DFT results

| formula | space group | case | lab value | theory | volume [Å^3/atom] |
|---|---|---|---|---|---|
| monoclinic Zn12As2S15 | #8 | - | - | r2SCAN+rVV10 | 20 |
| orthorhombic barium zincate | #62 | no spin | BaZnO2 (P3121): volume 16.84 Å³/atom (diffraction) | r2SCAN | 16 |
| orthorhombic YSc2Se3I3 | #59 | - | - | r2SCAN+rVV10 | 32 |
| orthorhombic YRuSi | #62 | - | - | PBEsol | 17 |
| monoclinic RePdP6 | #12 | - | - | r2SCAN | 17 |
| cubic Cs2AuScI6 | #225 | - | - | r2SCAN+rVV10 | 40 |
| tetragonal Ba5Au2O8 | #139 | - | - | r2SCAN | 18 |
| orthorhombic NdNi4Al | #65 | - | - | r2SCAN | 14 |
| Sr5Ga5Si3H2 | R3m | - | - | PBEsol | 22 |
| monoclinic YBiNb2O8 | #3 | - | - | r2SCAN+rVV10 | 13 |
| WC-type niobium nitride | - | - | volume 10.44 Å³/atom (diffraction) | r2SCAN | 11 |
| tetragonal BaRhSi3 | #107 | - | - | r2SCAN | 19 |
| α-germanium telluride | #160 | no spin | GeTe (Fm-3m): volume 27.27 Å³/atom (diffraction) | r2SCAN+rVV10 | 27 |
| orthorhombic LuFeB2 | #62 | - | - | r2SCAN | 11 |
| Li2BeCl4 | I-42m | - | - | r2SCAN | 22 |
| L12 LuAl3 | - | - | - | r2SCAN+rVV10 | 18 |
| tetragonal BaBeS2 | #119 | - | - | r2SCAN+rVV10 | 21 |
| scheelite-type silver periodate | - | - | volume 14.51 Å³/atom (diffraction) | r2SCAN+rVV10 | 14 |
| orthorhombic bromine trifluoride | #36 | - | volume 16.07 Å³/atom (diffraction) | r2SCAN | 16 |
| trigonal Na3Cu3P2 | #164 | - | - | r2SCAN+rVV10 | 22 |
| picotpaulite (TlFe2S3) | - | no spin | TlFe2S3 (Cmcm): volume 22.03 Å³/atom (diffraction) | r2SCAN+rVV10 | 19 |
| monoclinic USb2O6 | #12 | - | volume 14.96 Å³/atom (diffraction) | r2SCAN+rVV10 | 15 |
| tetragonal Li6BeO4 | #115 | - | - | r2SCAN | 8 |
| La3Bi3Te2 | I4/mmm | - | - | r2SCAN | 35 |
| rhombohedral LuY(BO3)2 | #148 | - | - | r2SCAN | 12 |
| orthorhombic scandium niobate | #30 | - | - | r2SCAN | 12 |
| hexagonal BaCu2Ga | #194 | - | - | r2SCAN | 22 |
| monoclinic LiBiTe2 | #8 | - | - | r2SCAN+D4 | 30 |
| rhombohedral KZn2(BO3)Br2 | #155 | - | - | r2SCAN | 22 |
| trigonal La3Be2Ga3WO14 | #150 | - | - | PBEsol | 12 |
| orthorhombic MgTiO(PO4)F | #33 | no spin | - | r2SCAN | 11 |
| ZrCoAl | P-62m | - | - | r2SCAN | 16 |